{"compound": "CaLaFeWO6(01-1) slab", "space_group": "P1", "method": "r2SCAN+U+rVV10", "remark": "may be polar", "surface energy γ [J/m^2]": 1.31}
{"compound": "As4S5", "space_group": "P21/m", "system": "interstitial H", "method": "r2SCAN+rVV10, against HSE06's band edges", "depth ΔE of the deepest defect level from the closer of Ec and Ev [eV]": 1.25, "donor ionization energy [eV]": 1.27, "defect acceptor level above the valence band edge [eV]": 1.73, "formation energy of interstitial H⁺ with the Fermi level at the valence band maximum [eV]": 0.07}
{"compound": "intermetallic PrMgSn", "space_group": "Pnma", "method": "DFT-r2SCAN", "E_form [eV/atom]": -0.68}
{"compound": "CaZrGeO5", "space_group": "P-1", "method": "PBE0", "magnetic moment [μB/atom]": 0.00}
{"compound": "intermetallic Ti2CrPd", "space_group": "P4/mmm", "method": "DFT-r2SCAN", "E_form [eV/atom]": -0.31}
{"compound": "BaCuTeF", "space_group": "P4/nmm", "method": "DFT-HSE06", "calculated direct gap Eg^dir [eV]": 1.90, "experiment": "band gap = 2.3 eV"}
{"compound": "intermetallic DyNi4Al", "space_group": "Cmmm", "system": "species: O2", "method": "DFT-r2SCAN", "−ΔE_rxn for O2 uptake [eV per molecule]": 11.37, "gravimetric O2 uptake in the first step [%]": 4.5}
{"compound": "tin antimonide SnSb3", "space_group": "R-3m", "method": "r2SCAN+rVV10", "E_form [eV/atom]": 0.00}
{"compound": "Mg3Ga2O6", "space_group": "I4/mmm", "method": "DFT-r2SCAN", "volume [Å³/atom]": 10.7}
{"compound": "intermetallic TbZn2Ga2(112) slab", "space_group": "I4/mmm", "method": "DFT-r2SCAN", "surface energy γ [J/m^2]": 1.21}
{"compound": "Y2Co2In", "space_group": "Cmmm", "system": "(010) surface", "method": "DFT-r2SCAN", "ΔE_ads of undissociated H2 at the r²SCAN level [eV]": -0.09}
{"compound": "mercury indium gallium sulfide HgInGaS4", "space_group": "I-4", "method": "DFT-r2SCAN", "ρ [g/cm³]": 4.90, "decomposition energy (negative if stable) [meV per atom]": 18, "E_coh per atom [eV/atom]": 3.15}